Simulation summary

| formula | space group | experiment | functional | result |
|---|---|---|---|---|
| monoclinic gallium sesquisulfide | No. 9 | a = 11.121, b = 6.409, c = 7.012 Å (powder, synchrotron X-ray diffraction, on the paper's own axes) | AM05 | lattice parameter a 11.292 Å; lattice parameter b 6.466 Å; lattice parameter c 7.042 Å; lattice angle β 121.18 ° |
| CsGeB3O7 | No. 33 | a = 9.542, b = 9.823, c = 7.009 Å (293 K, diffraction, on the paper's own axes) | PBE+D3 | lattice parameter a 9.630 Å; lattice parameter b 9.861 Å; lattice parameter c 7.052 Å |
| pyrite-type osmium diselenide | - | a = 5.93 Å (C2 (pyrite type)) | PBEsol | lattice parameter a 5.936 Å |
| B2 RhAl | Pm-3m | a = 2.99 Å (CsCl type) | B3LYP | lattice parameter a 3.001 Å |
| CaBi2 | No. 63 | a = 4.696, b = 17.081, c = 4.611 Å (orthorhombic ZrSi2 type, 300 K, powder XRD, on the paper's own axes) | LDA | lattice parameter a 4.649 Å; lattice parameter b 16.638 Å; lattice parameter c 4.465 Å |
| NbAu2 | No. 191 | a = 4.63, c = 2.73 Å (diffraction) | MS2 | lattice parameter a 4.616 Å; lattice parameter c 2.732 Å |
| BaTe4O9 | No. 15 | - | r2SCAN+D4 | lattice parameter a 19.475 Å; lattice parameter b 4.510 Å; lattice parameter c 23.194 Å; lattice angle β 113.12 ° |
| scheelite-type BaMoO4 | I41/a | a = 5.56, c = 12.76 Å (scheelite) | vdW-DF2 | lattice parameter a 5.731 Å; lattice parameter c 13.063 Å |
| A15-type V3Ge | - | a = 4.768 Å (diffraction) | revPBE | lattice parameter a 4.789 Å |
| Sr2CaWO6 | No. 14 | a = 5.77, b = 5.854 Å (powder X-ray diffraction, on the paper's own axes) | r2SCAN+D4 | lattice parameter a 5.749 Å; lattice parameter b 5.860 Å; lattice parameter c 10.005 Å; lattice angle β 125.23 ° |
| ilmenite-type magnesium metasilicate | - | a = 4.729, c = 13.559 Å (diffraction) | vdW-DF2 | lattice parameter a 4.834 Å; lattice parameter c 13.814 Å |
| Ca2Mg5Si8O22(OH)2 | No. 12 | - | B3LYP | lattice parameter a 9.978 Å; lattice parameter b 18.173 Å; lattice parameter c 5.325 Å; lattice angle β 104.20 ° |
| alpha-beryllium sulphate | - | a = 4.493, c = 6.894 Å (tetragonal) | RPBE | lattice parameter a 4.687 Å; lattice parameter c 7.041 Å |
| rock-salt PbSe | Fm-3m | a = 6.12 Å (rock-salt, 300 K) | HSE06+D3 | lattice parameter a 6.064 Å |
| Tl2TeI6 | No. 14 | a = 7.765, b = 8.174, c = 13.756 Å (X-ray powder diffraction, on the paper's own axes) | rev-vdW-DF2 | lattice parameter a 7.726 Å; lattice parameter b 8.283 Å; lattice parameter c 13.625 Å; lattice angle β 123.77 ° |
| rocksalt calcium monoselenide | - | a = 5.912 Å | HSEsol | lattice parameter a 5.882 Å |